First-principles data

With DFT (PBE), we obtain for KGdIr2Se6 in P4/mmm (under biaxial strain of +1.2% in the (001) plane) a (001) out-of-plane strain of -1.101 %.
With DFT (PBEsol), we obtain for BaPd2CSe in P4mm (under biaxial strain of +1% in the (100) plane) a density of states N(E) averaged over approximately EF ± 0.2 eV of 0.364 states/eV per atom, a ΔE vs. the undeformed cell of 0.992 meV/atom and a mean in-plane stress (negative in compression) of 1.036 GPa.
With HSE06@PBE, we obtain for Si2N2O in Cmc21 (-2.4% uniaxial strain along [100]) a calculated band gap of 6.79 eV.
With PBE+D3(BJ), we obtain for WMo3S4Se4 in Pm (-2% biaxial strain in the (001) plane) a largest Se–ligand distance in the first coordination shell of 2.523 Å and a (001) out-of-plane strain of 0.785 %.
Calculations on NbC in P63mc (at 10 GPa) with DFT (PBE) yield a calculated band gap of 0.00 eV. As measured, NbC (NaCl type, Fm-3m) at ambient pressure has a band gap of 0 eV (a metal, no gap).
Calculations on a sheet of Ga2TeSe with DFT (PBEsol) yield a calculated band gap of 1.26 eV.
Calculations on hafnium(IV) oxide (HfO2) in P4_2/mnm (keeping the IrO2 lattice) with DFT (PBE) yield a calculated band gap of 4.40 eV. In experiments on unstrained HfO2 (phase not stated), the band gap is 5.6 eV.
Calculations on a sheet of gallium monotelluride (GaTe) with HSE06@PBE yield an electron affinity (EA) of 3.48 eV.
Calculations on GeSi2O6 in C2 (-0.8% uniaxial strain along [001]) with HSE06@PBE yield a calculated band gap of 6.50 eV.
With PET-OMat-S (machine-learned potential), we obtain for SnSe2 in Pa-3 a volume per atom of 26.2 Å³/atom. In experiments on SnSe2 (P-3m1), the volume is 25.73 Å³/atom (diffraction).
With DFT (r2SCAN), we obtain for cobaltous fluoride (CoF2) in P4_2/mnm (remark: not the ground state) a maximum spin magnetic moment on a single atom of 2.781 μ_B. In the lab, CoF2 (P42/mnm) shows an ordered moment of 2.57 μB (rutile, powder, for Co, neutron diffraction).
With DFT (r2SCAN), we obtain for PbSiCSe in R3m (external pressure of 2 GPa) an average electron effective mass of 0.35 m_0.
Calculations on Ti3Ta3C4N2 in P4mm with PET-OMat-S (machine-learned potential) yield a Hill shear modulus of 167.2 GPa, an E_VRH of 419.3 GPa, an elastic stiffness c11 of 501.6 GPa, an elastic stiffness c12 of 218.0 GPa, an elastic stiffness c13 of 136.0 GPa and an elastic stiffness c33 of 573.7 GPa.
Calculations on a sheet of WSeTe (in-plane εxx = εyy = -1.2%) with r²SCAN+rVV10 yield an electron affinity (EA) of 3.53 eV.
Calculations on TaNbP2 in Imm2 (uniaxial strain ∥ [010]: +4.5%) with DFT (r2SCAN) yield a ΔE vs. the undeformed cell of 24.90 meV/atom and a tension-positive uniaxial stress of 11.10 GPa.
Calculations on a sheet of Sn2BiNbO6 (in-plane εxx = εyy = +3.2%) with hybrid DFT (HSE06) yield an electron affinity (EA) of 2.47 eV.
With DFT (PBE), we obtain for Mo10RuFe4 in Amm2 a magnetic moment of 0.17 μB per atom.
With PET-OMat-S+D3(BJ) (machine-learned potential), we obtain for AsPN2Cl4 in Cm a min. optical phonon freq. at Γ (imag. as negative) of 35.96 1/cm.
Calculations on Mg4Zn3O7 in Cm with rigid-ion Morse (force field) yield a compression modulus of 177 GPa.
With HSE06@PBE, we obtain for InGaP2 in P3m1 (under biaxial strain of +1.2% in the (0001) plane) a calculated direct band gap of 1.272 eV. As measured, unstrained Ga0.5In0.5P (alloy, F-43m) has a band gap of 1.85 eV (direct).
Calculations on MgZnSnO4 in Pmma with MACE-MPA-0 (machine-learned potential) (remark: without LO-TO splitting) yield a highest phonon wavenumber at q = 0 (without LO–TO splitting) of 682 1/cm.
Calculations on TaMnRuAl in F-43m with SevenNet-0 (machine-learned potential) yield a formation energy of -0.55 eV per atom.
With GFN1-xTB (tight binding), we obtain for AlB3N3As in P3m1 (external pressure of 1 GPa) a density of states N(E) averaged over approximately EF ± 0.2 eV of 0.267 states/eV per atom.
With rev-vdW-DF2, we obtain for a sheet of CaH4ZnO4 (in-plane εxx = εyy = +1%) (remark: doubtful) a hole effective mass (harmonic mean over directions) of 1.267 m_0.
Calculations on SnGeSe2 in R-3m with DFT (PBE) yield a volume per atom of 25.1 Å³/atom.
With GFN1-xTB (tight binding), we obtain for SnGe11 in P3m1 an elastic stiffness c44 of 24.67 GPa, a Voigt-Reuss-Hill Poisson ratio ν_VRH of 0.327, a theoretical Vickers hardness (Hv, empirical model) of 3.984 GPa, a longitudinal wave speed cL in a polycrystal of 4.489 km s⁻¹, a transverse sound velocity vt of the polycrystalline aggregate of 2.275 km s⁻¹ and an elastic Debye temperature θD of 260.0 K.
Calculations on L12 MnNi3 in Pm-3m with PET-OMat-S (machine-learned potential) yield a min. optical phonon freq. at Γ (imag. as negative) of 211.1 1/cm.
Calculations on wurtzite aluminum monophosphide with HSE06@PBE yield a calculated direct band gap of 3.231 eV. In experiments on AlP (F-43m), the smallest direct gap is 3.6 eV (298 K, at zone centre).
With DFT (PBEsol), we obtain for tetragonal barium dioxide in I4/mmm a volume per atom of 16.0 Å³/atom. In the lab, it shows a volume of 16.33 Å³/atom (diffraction).
With DFT (PBEsol), we obtain for vanadium(V) sulfide (V2S5) in Cmmm (relaxed from Cmmm) a magnetic moment of 0.12 μB per atom.
Calculations on calcium subnitride (Ca2N) in R-3m with DFT (LDA) yield a density of states N(E) averaged over approximately EF ± 0.2 eV of 0.290 states/eV per atom and an average Fermi velocity of 4.700 10⁵ m/s.
Calculations on antiperovskite Fe3GaN with DFT (r2SCAN) yield a volume per atom of 10.9 Å³/atom.